DFT results

Formula; Space group; System; Functional; Remark; Theoretical least direct gap [eV]; lab value
OsAl2; I4/mmm, #139; -; HSE; -; 2.08; -
MnSiO3; P21/c, #14; -; B3LYP; -; 4.47; -
In4(P2S6)3; P21/c, #14; on the r2SCAN+rVV10 structure; DD-RSH-CAM with spin-orbit coupling; -; 3.11; -
Cs3Nb2AsSe11; Cc; on the r2SCAN+rVV10 structure; DD-RSH-CAM with spin-orbit coupling; -; 2.46; -
alpha-GeTe; R3m; -; vdW-DF2; -; 1.09; -
Li2SO4·H2O; P21, #4; -; HSE; -; 7.57; -
Si; -; -; LAK; -; 2.96; smallest direct gap 3.4 eV (diamond, approximate)
calcite-type NiCO3; -; -; HSEsol; -; 5.27; -
orthorhombic PdS2; Pbca, #61; -; r2SCANh; -; 1.90; -
BaHgSe2; Pmc21, #26; on the r2SCAN+rVV10 structure; LC-ωPBE; -; 5.88; band gap 1.56 eV (optical diffuse reflectance spectroscopy)
PbCrO4; P21/c; on the r2SCAN structure; an optimally tuned hybrid with spin-orbit coupling; -; 3.15; band gap 2.3 eV
AlN; -; -; LDA; -; 4.42; band gap 6.2 eV (adamantine, 300 K)
Na2In2GeS6; Cc; on the r2SCAN+rVV10 structure; LAK; -; 3.01; band gap 3.17 eV (powder, 298 K, UV-vis diffuse reflectance)
orthorhombic Cd2SnO4; -; -; LAK; -; 1.19; -
bixbyite-type Tm2S3; -; on the r2SCAN structure; DD-r2SCANH; 4f levels left out; 3.72; -
Cr2(SO4)3; R-3, #148; -; r2SCAN+D3; D3 may have made this false; 2.73; -
Zn3P2S8; P-4n2, #118; on the r2SCAN structure; an optimally tuned hybrid with spin-orbit coupling; -; 4.13; band gap 3.12 eV (optical)
cotunnite (PbCl2); Pnma, #62; on the r2SCAN+rVV10 structure; DD-RSH-CAM with spin-orbit coupling; -; 5.12; band gap 4.86 eV (probably a direct gap, at an unstated temperature, from optical spectra, on microcrystals embedded in NaCl)
sillenite Bi12GeO20; -; -; HSE06, corrected for spin-orbit coupling; -; 3.57; -
ZnTe; F-43m; -; revTPSS; -; 1.44; band gap 2.25 eV (zinc blende)
orthorhombic SrPbO3; Pnma; -; r2SCAN+D4; -; 1.02; band gap 1.76 eV (optical)
CaSiN2; Pbca; on the r2SCAN structure; HISS; -; 5.47; optical gap 4.5 eV (at an unstated temperature, by diffuse reflectance)
Pd(IO3)2; Pbca, #61; on the r2SCAN+rVV10 structure; CAM-B3LYP; -; 6.31; -
YAG (Y3Al5O12); Ia-3d, #230; on the r2SCAN structure; PBE0; -; 7.01; band gap 6.5 eV
Li2WO3(TeO3); P21/c; on the r2SCAN structure; QSGW with the vertex; -; 6.43; -
KInS2; C2/c, #15; on the r2SCAN+rVV10 structure; CAM-B3LYP; -; 5.92; -
scheelite-type BaWO4; I41/a; on the r2SCAN structure; B3LYP; -; 6.68; -
galena (PbS); -; on the r2SCAN+rVV10 structure; r2SCAN0; -; 1.52; smallest direct gap 0.41 eV (rocksalt, 300 K)
monoclinic TlGaSe2; C2/c; on the r2SCAN+rVV10 structure; evGW0; -; 2.51; -
InAlP2; I-42d; -; revPBE; -; 1.65; Al0.5In0.5P (alloy, F-43m): smallest direct gap 2.61 eV (film, 6e+17 carriers per cm³, p-type cladding layer in laser structure, photoreflectance)
BaHgS2; Pmc21; on the r2SCAN+rVV10 structure; G0W0@r2SCAN; -; 2.29; -
3R-ZrCl2; -; -; B3LYP; it relaxed far from the starting structure; 2.56; -